DFT results

compound  symmetry  system  functional  atomic volume [Å3/atom]  lab value
tetragonal HfZrGe<sub>2</sub>O<sub>8</sub>  I-4, no. 82  +0.75% biaxial strain in the (100) plane  SevenNet-l3i5 (machine-learned potential)  11  -
YHfCo11  Imm2  -  DFT-PBEsol  12  -
ZrAlInC  P-6m2  -  DFT-r2SCAN  17  -
hexagonal Na<sub>3</sub>Sb  -  -  CHGNet 0.3.0 (machine-learned potential)  30  volume 29.48 Å³/atom (diffraction)
monoclinic YTaO<sub>4</sub>  P2<sub>1</sub>, no. 4  +1% biaxial strain in the (010) plane  DFT-PBE  12  unstrained YTaO4 (P2/c): volume 12.25 Å³/atom (diffraction)
MgHgZnTe3  Cm  -  MACE-MPA-0+D3(BJ) (machine-learned potential)  32  -
rock-salt BeSe  -  -  DFT-r2SCAN  15  -
triclinic Sr<sub>2</sub>Co<sub>2</sub>VF<sub>12</sub>  P-1, no. 2  -  PBE+U  14  -
WRu3O8  Cmmm  -  MACE-MPA-0 (machine-learned potential)  11  -
monoclinic In<sub>4</sub>GaAl<sub>3</sub>N<sub>8</sub>  Cm, no. 8  -0.5% biaxial strain in the (001) plane  PET-OMat-S (machine-learned potential)  13  -
monoclinic In<sub>2</sub>GeSnO<sub>7</sub>  Cm, no. 8  -  DFT-PBEsol  14  -
CaAl2Si2  P-3m1  -  DFT-PBE  21  volume 21.11 Å³/atom (diffraction)
cubic LuGa<sub>3</sub>  Pm-3m, no. 221  +4.5% uniaxial strain along [111]  PET-OMat-S (machine-learned potential)  19  unstrained LuGa3 (Pm-3m): volume 18.11 Å³/atom (diffraction)
Co2GeS2Se  P21  +1.2% biaxial strain in the (010) plane  DFT-PBEsol  14  -
Pd  -  -  r²SCAN+rVV10  15  volume 14.75 Å³/atom (diffraction)
rhombohedral ordered In<sub>0.4</sub>Al<sub>0.6</sub>N  R-3m, no. 166  +1.2% biaxial strain in the (0001) plane  DFT-PBE  10  -